Computed values

* Nb2HfCN2 (P-3m1, no. 164): GGA-PBE heat of formation -1.2 eV per atom
* ZrAl2BaO6 (R32, no. 155): rigid-ion Morse (force field) volume per atom 11 Å³/atom
* In2NP (P3m1, no. 156): PBE0 calculated energy gap 0.6 eV
* GeSi5N8 (Pm, no. 6): MACE-MPA-0 (machine-learned potential) volume per atom 11 Å³/atom
* InGaAlP3 (P3m1): PET-OMat-S (machine-learned potential) C44 35.35 GPa, Poisson's ratio (Hill) 0.263, estimated Vickers hardness (empirical correlation) 6.054 GPa, vL (polycrystal) 5.785 km s⁻¹, polycrystalline transverse sound velocity 3.282 km s⁻¹, θD from elastic constants 384.1 K
* Sb2Se3 (Pnma, no. 62): PBE+D3(BJ) volume per atom 26 Å³/atom [expt.: volume 27.09 Å³/atom (diffraction)]
* WNb (I41/amd, no. 141): PET-OMAD-S (machine-learned potential) heat of formation 0.0 eV per atom
* GaBAs2 (P-4m2, no. 115): GGA-PBEsol bulk modulus B0 96 GPa
* Cr2CN (R-3m, no. 166), alternating spin-up and spin-down (0001) planes: GGA-PBE a-axis length 2.968 Å, c-axis length 13.79 Å, mass per unit volume 6.160 g/cm3, mean nearest-neighbor separation 2.051 Å
* B2 MnPd (Pm-3m): GGA-PBEsol (remark: not the ground state) electronic DOS g(EF) 0.594 states/eV per atom, spin polarization near EF -54.15 %, largest local spin magnetic moment μ_spin 3.771 μB [expt.: MnPd (CuAuI type, P4/mmm): ordered moment 4.4 μB (for Mn, 298 K, neutron diffraction)]
* PtIrGe2 (Pmn21, no. 31), under biaxial strain of +0.8% in the (001) plane: GGA-PBEsol volume per atom 16 Å³/atom
* MgLa2S4 (Fd-3m), at 4.5 GPa: GGA-PBEsol (remark: without LO-TO splitting) ω_max(Γ) 328 cm-1
* 4H-SiC, relaxed at 12 GPa from form 1 of P63mc: revTPSS volume per atom 10 Å³/atom [expt.: SiC (R3m) at ambient pressure: volume 10.36 Å³/atom (diffraction)]
* HfSi3C2Ge2 (P3m1, no. 156): vdW-DF-cx volume per atom 15 Å³/atom
* GaScSi2O7 (C2, no. 5): GGA-PBEsol calculated minimum direct energy gap 3.848 eV
* CdCoH3 (Cmcm, no. 63), external pressure of 4 GPa: r2SCAN+rVV10 volume per atom 8 Å³/atom
* SnVSe4 (P3m1, no. 156): PBE+D3(BJ) D(E) averaged from about 0.2 eV below to about 0.2 eV above EF 0.424 states/eV per atom, spin polarization near EF 70.04 %, largest local spin magnetic moment μ_spin 1.266 μB
* FeNi3 (R-3m, no. 166), under biaxial strain of +2% in the (0001) plane: SevenNet-0 (machine-learned potential) strain energy 5.654 meV/atom, avg. in-plane stress (+ = tension) 4.121 GPa
* Al3Ag2Co (P3m1, no. 156): GGA-PBE heat of formation -0.1 eV per atom
* W2MoS9 (Cmmm, no. 65), external pressure of 2 GPa: GFN1-xTB (tight binding) D(E) averaged from about 0.4 eV below to about 0.4 eV above EF 0.309 states/eV per atom
* TaLaO4 (P-4m2, no. 115), using the YTaO4 cell parameters: GGA-PBEsol CBM effective mass 0.73 mₑ
* SnCSi2O8 (Cmmm, no. 65): GGA-PBE volume per atom 9 Å³/atom
* SnGe2Si3N8 (C2/m), +1.2% uniaxial strain along [100]: GGA-PBEsol volume per atom 10 Å³/atom
* AlRhRuTa (P4mm, no. 99): GGA-PBEsol volume per atom 14 Å³/atom
* tetragonal Ni2BaAs2, external pressure of 3 GPa: RPBE D(E) averaged from about 0.2 eV below to about 0.2 eV above EF 0.765 states/eV per atom
* Au4BeS6 (R-3m, no. 166): PBE+rVV10L D(E) averaged from about 0.4 eV below to about 0.4 eV above EF 0.327 states/eV per atom
* Al2BiScO6 (R3, no. 146): RPBE calculated minimum direct energy gap 3.107 eV
* IrWO4 (P-6m2, no. 187): GGA-PBE D(E) averaged from about 0.2 eV below to about 0.2 eV above EF 0.955 states/eV per atom
* Ba3HfSn2O9 (P4/mmm): GGA-PBEsol mass per unit volume 7.627 g/cm3, mean nearest-neighbor separation 2.233 Å, a-axis length 4.139 Å, c-axis length 12.35 Å, average nearest-neighbor distance at the 12-coordinate Ba site 2.922 Å
* ZnHgTe2 (P3m1, no. 156), ε_[0001] = +1%, uniaxial: PET-OMat-S (machine-learned potential) lowest optical phonon frequency at Γ (imaginary shown as negative) 28.66 cm-1
* V3Ta2CN4 (Cm, no. 8): GGA-PBEsol average nearest-neighbor distance at the 6-coordinate V site 2.109 Å
* HfSiO4 (Cmmm, no. 65), under biaxial strain of -1.2% in the (001) plane: LDA calculated energy gap 1.7 eV [expt.: unstrained HfSiO4 (amorphous): band gap 6.0 eV]